Within LAK, B2 GaRu in Pm-3m is found to have a density of states within about 0.2 eV of the Fermi energy of 0.903 states/eV per atom and a mean carrier speed at the Fermi energy of 4.757 10⁵ m/s.

Within PW91, orthorhombic Al4Ni2CoCu in Pmmm is found to have a density of states within about 0.2 eV of the Fermi energy of 0.460 states/eV per atom.

Li2Ba2Cd3Sn3 in Cm was studied in DFT (PBEsol), where its density of states within about 0.2 eV of the Fermi energy equals 0.463 states/eV per atom.

Within MS2, monoclinic Sn2GeGa in Cm (on the lattice of Sn2GeSi) is found to have a density of states within about 0.2 eV of the Fermi energy of 0.421 states/eV per atom and a mean carrier speed at the Fermi energy of 9.906 10⁵ m/s.

Within DFT (r2SCAN), rutile MoO2 (on the lattice of PtO2) (remark: doubtful) is found to have a density of states within about 0.2 eV of the Fermi energy of 0.175 states/eV per atom.

Experimentally, unstrained AlMn2B2 (Cmmm) has an ordered moment of 0.71 μB (for Mn, 1.6 K, neutron powder diffraction). Within DFT (PBE), AlMn2B2 MAB phase in Cmmm (-0.8% uniaxial strain along [100]) is found to have a density of states within about 0.2 eV of the Fermi energy of 0.497 states/eV per atom, a spin polarisation of the electronic states near the Fermi level of 35.35 %, a highest spin magnetic moment among all atomic sites of 0.410 μB, a ΔE vs. the undeformed cell of 0.645 meV/atom and a uniaxial normal stress (compression negative) of -2.727 GPa.

monoclinic Mo3W3Ta in Cm (+0.5% biaxial strain in the (001) plane) was studied in DFT (PBE), where its density of states within about 0.2 eV of the Fermi energy equals 0.448 states/eV per atom, its ΔE vs. the undeformed cell equals 1.006 meV/atom and its avg. in-plane stress (+ = tension) equals 2.263 GPa.

Measurements on MnPt3 (Pm-3m) find an ordered moment of 3.6 μB (Cu3Au type, for Mn, 77 K, atomically ordered). Within LDA (VWN), L12 MnPt3 in Pm-3m is found to have a density of states within about 0.2 eV of the Fermi energy of 0.856 states/eV per atom, a mean carrier speed at the Fermi energy of 3.741 10⁵ m/s, a spin polarisation of the electronic states near the Fermi level of 27.65 % and a highest spin magnetic moment among all atomic sites of 3.637 μB.

Within DFT (PBEsol), orthorhombic PtCoGeSi in Pmn2_1 (on the lattice of CoNiGeSi) is found to have a density of states within about 0.2 eV of the Fermi energy of 0.236 states/eV per atom.

Ni2AgCu3 in Pm was studied in DFT (PBE), where its density of states within about 0.2 eV of the Fermi energy equals 0.622 states/eV per atom.

NiAs-type TiAs in P6_3/mmc was studied in DFT (PBEsol), where its density of states within about 0.2 eV of the Fermi energy equals 0.824 states/eV per atom, its mean carrier speed at the Fermi energy equals 2.715 10⁵ m/s and its Tm equals 1971 K.

Within DFT (PBE), rhombohedral Al4In in R-3m is found to have a density of states within about 0.2 eV of the Fermi energy of 0.438 states/eV per atom.

hcp Ta was studied in DFT-LDA, where its density of states within about 0.2 eV of the Fermi energy equals 1.233 states/eV per atom, its mean carrier speed at the Fermi energy equals 4.931 10⁵ m/s and its ΔE vs. BCC equals 308.4 meV/atom.

cubic RuScLa2O6 in Fm-3m was studied in revPBE, where its density of states within about 0.2 eV of the Fermi energy equals 0.338 states/eV per atom, its spin polarisation of the electronic states near the Fermi level equals -79.90 % and its highest spin magnetic moment among all atomic sites equals 0.677 μB.

Within r²SCAN+rVV10, trigonal Ni3CoSi2 in P-3m1 (remark: doubtful: the average over energy may be far from the value at the Fermi level itself, and can even change the other way) is found to have a density of states within about 0.2 eV of the Fermi energy of 0.546 states/eV per atom.

Within r²SCAN+rVV10, tetragonal ScLa2O2 in I4/mmm (remark: doubtful: a missing or small moment may come from starting with too little spin, or none) is found to have a density of states within about 0.2 eV of the Fermi energy of 1.395 states/eV per atom.